- NbMnSb (F-43m): r2SCAN meta-GGA maximum magnetic moment on an individual atom 2.16 Bohr magnetons, μ_0M 0.21 T, abs((N_↑ − N_↓)/(N_↑ + N_↓)) at E_F 100 %
- tetragonal CrMo2Si2 (P4/mbm): r2SCAN meta-GGA maximum magnetic moment on an individual atom 2.94 Bohr magnetons, μ_0M 0.00 T, abs((N_↑ − N_↓)/(N_↑ + N_↓)) at E_F 0.00 %, energy of the lowest non-ferromagnetic order relative to the ferromagnetic state -140 meV per magnetic atom
- orthorhombic Mn2SiO6 (Pnnm): HSE06 hybrid DFT maximum magnetic moment on an individual atom 2.50 Bohr magnetons, μ_0M 0.00 T, energy of the lowest non-ferromagnetic order relative to the ferromagnetic state -16 meV per magnetic atom
- monoclinic Sc3LaSi3 (P21/c): r2SCAN meta-GGA (remark: the magnetic order is undecided) maximum magnetic moment on an individual atom 0.12 Bohr magnetons, μ_0M 0.03 T, abs((N_↑ − N_↓)/(N_↑ + N_↓)) at E_F 16 %, energy of the lowest non-ferromagnetic order relative to the ferromagnetic state -1 meV per magnetic atom
- Sc2GaN3 (P3m1): r2SCAN meta-GGA (remark: the magnetic order is undecided) maximum magnetic moment on an individual atom 0.24 Bohr magnetons, μ_0M 0.01 T, abs((N_↑ − N_↓)/(N_↑ + N_↓)) at E_F 45 %, energy of the lowest non-ferromagnetic order relative to the ferromagnetic state 1 meV per magnetic atom
- tetragonal Mn4La3BaO12 (I4/mmm): r2SCAN meta-GGA maximum magnetic moment on an individual atom 3.17 Bohr magnetons, μ_0M 0.74 T, abs((N_↑ − N_↓)/(N_↑ + N_↓)) at E_F 100 %, energy of the lowest non-ferromagnetic order relative to the ferromagnetic state 89 meV per magnetic atom
- monoclinic NiCsO2 (C2/c): r2SCAN meta-GGA maximum magnetic moment on an individual atom 1.60 Bohr magnetons, μ_0M 0.00 T
- tetragonal InNiO3 (P4/mbm): r²SCAN+U maximum magnetic moment on an individual atom 1.12 Bohr magnetons, μ_0M 0.23 T, abs((N_↑ − N_↓)/(N_↑ + N_↓)) at E_F 100 %, energy of the lowest non-ferromagnetic order relative to the ferromagnetic state 54 meV per magnetic atom
- orthorhombic GaCuMn6N2 (Amm2): r2SCAN meta-GGA (remark: the magnetic order is undecided) maximum magnetic moment on an individual atom 3.29 Bohr magnetons, μ_0M 0.64 T, abs((N_↑ − N_↓)/(N_↑ + N_↓)) at E_F 15 %, energy of the lowest non-ferromagnetic order relative to the ferromagnetic state -81 meV per magnetic atom
- monoclinic Cr2NiSe4 (C2/m): r²SCAN+rVV10 maximum magnetic moment on an individual atom 2.79 Bohr magnetons, μ_0M 0.00 T, energy of the lowest non-ferromagnetic order relative to the ferromagnetic state -43.2 meV per magnetic atom
- monoclinic iron titanium trioxide (Cc): r²SCAN+U maximum magnetic moment on an individual atom 3.40 Bohr magnetons, μ_0M 0.00 T, energy of the lowest non-ferromagnetic order relative to the ferromagnetic state -23 meV per magnetic atom; vs observed: FeTiO3 (R-3): ordered moment = 4 μB (for Fe, approximate, neutron diffraction)
- SrFeSi2O6 (P63/mcm): r²SCAN+U maximum magnetic moment on an individual atom 3.40 Bohr magnetons, μ_0M 0.00 T, energy of the lowest non-ferromagnetic order relative to the ferromagnetic state -1 meV per magnetic atom
- triclinic V2RuO5 (P1): r²SCAN+U maximum magnetic moment on an individual atom 1.42 Bohr magnetons, μ_0M 0.42 T, energy of the lowest non-ferromagnetic order relative to the ferromagnetic state 4 meV per magnetic atom
- OsNbO4 (P21): r2SCAN meta-GGA maximum magnetic moment on an individual atom 0.39 Bohr magnetons, μ_0M 0.00 T, abs((N_↑ − N_↓)/(N_↑ + N_↓)) at E_F 0.00 %, energy of the lowest non-ferromagnetic order relative to the ferromagnetic state -35 meV per magnetic atom
- monoclinic Mn2VLa (P21/c): r2SCAN meta-GGA maximum magnetic moment on an individual atom 3.81 Bohr magnetons, μ_0M 0.00 T, abs((N_↑ − N_↓)/(N_↑ + N_↓)) at E_F 0.00 %
- triclinic PbNaCs4NS3 (P-1): r2SCAN meta-GGA (remark: the magnetic order is undecided) maximum magnetic moment on an individual atom 0.13 Bohr magnetons, μ_0M 0.02 T
- Y3N (C2/m): r2SCAN meta-GGA maximum magnetic moment on an individual atom 0.23 Bohr magnetons, μ_0M 0.00 T, abs((N_↑ − N_↓)/(N_↑ + N_↓)) at E_F 0.00 %, energy of the lowest non-ferromagnetic order relative to the ferromagnetic state -37 meV per magnetic atom
- BiCu3O4 (P21/m): r²SCAN+rVV10 maximum magnetic moment on an individual atom 0.58 Bohr magnetons, μ_0M 0.00 T, energy of the lowest non-ferromagnetic order relative to the ferromagnetic state -55 meV per magnetic atom
- Cr3O5 (C2/c): r²SCANh maximum magnetic moment on an individual atom 2.25 Bohr magnetons, μ_0M 0.00 T, energy of the lowest non-ferromagnetic order relative to the ferromagnetic state -2 meV per magnetic atom
- LiMnO2 (P21/c): r²SCANh maximum magnetic moment on an individual atom 3.32 Bohr magnetons, μ_0M 0.00 T, energy of the lowest non-ferromagnetic order relative to the ferromagnetic state -28 meV per magnetic atom; vs observed: LiMnO2 (Pmmn): ordered moment = 3.69 μB (for Mn, 11 K, neutron powder diffraction)
- MnGa2Si3 (Cmmm): r2SCAN meta-GGA (remark: the magnetic order is undecided) maximum magnetic moment on an individual atom 3.26 Bohr magnetons, μ_0M 0.00 T, abs((N_↑ − N_↓)/(N_↑ + N_↓)) at E_F 0.00 %, energy of the lowest non-ferromagnetic order relative to the ferromagnetic state -17 meV per magnetic atom
- monoclinic VTiLa2O6 (C2/m): HSE06 hybrid DFT maximum magnetic moment on an individual atom 2.06 Bohr magnetons, μ_0M 0.00 T, energy of the lowest non-ferromagnetic order relative to the ferromagnetic state -32 meV per magnetic atom
- monoclinic ordered Zr0.5Ti0.5CrGe (P21/m): r2SCAN meta-GGA maximum magnetic moment on an individual atom 2.85 Bohr magnetons, μ_0M 0.00 T, abs((N_↑ − N_↓)/(N_↑ + N_↓)) at E_F 0.00 %, energy of the lowest non-ferromagnetic order relative to the ferromagnetic state -234 meV per magnetic atom
- tetragonal Fe4MnN5 (I-4): r2SCAN meta-GGA maximum magnetic moment on an individual atom 3.08 Bohr magnetons, μ_0M 0.00 T, abs((N_↑ − N_↓)/(N_↑ + N_↓)) at E_F 0.00 %, energy of the lowest non-ferromagnetic order relative to the ferromagnetic state -233.6 meV per magnetic atom
- cubic SnMn2 (Fm-3m): r²SCAN+rVV10 maximum magnetic moment on an individual atom 4.21 Bohr magnetons, μ_0M 0.00 T, energy of the lowest non-ferromagnetic order relative to the ferromagnetic state -198 meV per magnetic atom; vs observed: SnMn2 (P63/mmc): saturation magnetisation = 0.59 T (at liquid air temperature)
- monoclinic RuCrSbO7 (P2/c): r²SCAN+U+rVV10 (remark: the magnetic order is undecided) maximum magnetic moment on an individual atom 2.01 Bohr magnetons, μ_0M 0.22 T, abs((N_↑ − N_↓)/(N_↑ + N_↓)) at E_F 79 %, energy of the lowest non-ferromagnetic order relative to the ferromagnetic state -46 meV per magnetic atom
- BiCrGeO5 (Pnnm): r²SCAN+U+rVV10 maximum magnetic moment on an individual atom 2.39 Bohr magnetons, μ_0M 0.00 T, energy of the lowest non-ferromagnetic order relative to the ferromagnetic state -16 meV per magnetic atom
- monoclinic ScY3Si3 (Cc): r2SCAN meta-GGA (remark: the magnetic order is undecided) maximum magnetic moment on an individual atom 0.27 Bohr magnetons, μ_0M 0.08 T, abs((N_↑ − N_↓)/(N_↑ + N_↓)) at E_F 33 %
- orthorhombic Sn2InCo (Imma): r2SCAN meta-GGA maximum magnetic moment on an individual atom 1.07 Bohr magnetons, μ_0M 0.00 T, abs((N_↑ − N_↓)/(N_↑ + N_↓)) at E_F 0.00 %, energy of the lowest non-ferromagnetic order relative to the ferromagnetic state -14 meV per magnetic atom
- monoclinic Co4As11Te (Cm): r2SCAN meta-GGA maximum magnetic moment on an individual atom 0.28 Bohr magnetons, μ_0M 0.04 T, abs((N_↑ − N_↓)/(N_↑ + N_↓)) at E_F 89 %, energy of the lowest non-ferromagnetic order relative to the ferromagnetic state 7 meV per magnetic atom
- Zr5FeAu2 (R-3m): r2SCAN meta-GGA maximum magnetic moment on an individual atom 2.11 Bohr magnetons, μ_0M 0.12 T, abs((N_↑ − N_↓)/(N_↑ + N_↓)) at E_F 17 %, energy of the lowest non-ferromagnetic order relative to the ferromagnetic state 11 meV per magnetic atom
- CoSnO4 (P2/c): r²SCAN+U+rVV10 maximum magnetic moment on an individual atom 0.90 Bohr magnetons, μ_0M 0.00 T, energy of the lowest non-ferromagnetic order relative to the ferromagnetic state -10 meV per magnetic atom